First-principles data

- cubic HfO2 in Fm-3m: PBEsol transverse elastic wave velocity in the polycrystal 3.265 km/s, θD from the mean sound velocity 493.4 K; vs observed: HfO2 (P21/c): Debye temperature = 484 K (polycrystal, from elastic constants, from sonic-resonance elastic moduli)
- WTaC2 in P4/mmm, +2.4% biaxial strain parallel to (001): PBE D(E) averaged from about 0.2 eV below to about 0.2 eV above EF 0.409 states/eV per atom, mean magnitude of the group velocity on the Fermi surface 8.314 10⁵ m/s, average in-plane stress (σxx + σyy)/2 (tensile > 0) 18.09 GPa
- Hf2CN in C2, +2.25% biaxial strain parallel to (001): PBE distance from carbon to the furthest atom in its first coordination sphere 2.332 angstrom, lattice strain Δd/d0 of the (001) planes -1.248 %
- CsLiZnF4 in P4/mmm, at 4 GPa: PBEsol effective mass of electrons 0.53 mₑ
- GeSiN2O in Cc, under uniaxial strain of +2% in the [010] direction, other dimensions fixed: PBEsol frequency of the lowest Γ-point optical mode (negative values denote imaginary frequencies) 161.3 cm-1, average electronic part of the relative permittivity 3.702, directionally averaged long-wavelength refractive index 1.924
- Sn3Ta3C4Ge2 in P3m1: LDA (remark: doubtful: it includes the strain energy of another functional's geometry) E_form 0.55 eV atom⁻¹
- Al2Ta7TiC6 in P3m1, -1.5% biaxial strain parallel to (0001): PBEsol computed band gap 0.00 eV
- Bi3Sb in Pm: LDA (remark: without LO-TO splitting) highest-frequency Γ mode without LO–TO splitting 121 cm-1
- Zr3HfO8 in Amm2, +1.5% axial strain in the [010] direction: CHGNet 0.3.0+D3(BJ) (machine-learned potential) mean atomic volume 11.4 A^3/atom
- RuHfSr2O6 in P4/mmm: MS2 D(E) averaged from about 0.2 eV below to about 0.2 eV above EF 0.458 states/eV per atom
- rock-salt MgTe, +0.5% biaxial strain parallel to (001): GW (G0W0 from PBE) computed band gap 1.16 eV; vs observed: unstrained MgTe (F-43m): band gap = 3.6 eV
- Ni2NBr in P3m1, at 5 GPa: revPBE D(E) averaged from about 0.2 eV below to about 0.2 eV above EF 1.036 states/eV per atom